Calculated properties

r2SCAN gives MnFeAl (P63/mmc, no. 194) an E_f of -0.17 eV atom⁻¹.
r2SCAN+rVV10, harmonic gives TlAg2GaSe4 (I-4) a lowest optical phonon frequency ω_opt(Γ) in r2SCAN (< 0 if imaginary) of 17 1/cm, an ω_max(Γ) (r2SCAN, no LO-TO splitting) of 239 1/cm, a lowest wavenumber of the cell-doubling phonons calculated with r2SCAN (negative if imaginary) of 18 1/cm, a r2SCAN imaginary soft-mode frequency (most negative value, 0 if none) of 0 1/cm, a maximum phonon frequency (r2SCAN) of 248 1/cm and a centre of gravity of the r²SCAN vibrational density of states of 123 1/cm.
r2SCAN gives Zr8Bi (I4/mmm) a modulus of elasticity in shear of 33 GPa and an E of 89 GPa.
derived from G0W0@r2SCAN gives Li2B2Se5 (Cmcm, no. 63) a theoretical G0W0 direct quasiparticle gap of 3.48 eV.
r2SCAN predicts that the (211) surface of Co8Zn (I4/mmm) has a work function Φ of 4.52 eV.
PBEsol+DMFT at 600 K with a fixed double counting, paramagnetic predicts that L12-ordered CoNi3 has a charge gap of the paramagnetic DMFT solution of 0.0 eV, a correlation-induced mass enhancement calculated with DMFT of 2.57, a DMFT Sommerfeld coefficient per mole of formula units of 91.8 mJ/(mol K²), a largest DMFT instantaneous on-site magnetic moment (z component) of 1.77 μ_B and a largest long-lived local moment along one axis in paramagnetic DMFT of 1.33 μ_B.
r2SCAN+U gives TbCrO4 (I41/a, no. 88) a cell volume per atom of 11.8 Å³ per atom. In experiments on TbCrO4 (I41/amd), the volume is 13.44 Å³/atom (diffraction).
r2SCAN predicts that Fe5Al8 (I-43m) has a modulus of elasticity in shear of 55 GPa and an E of 144 GPa.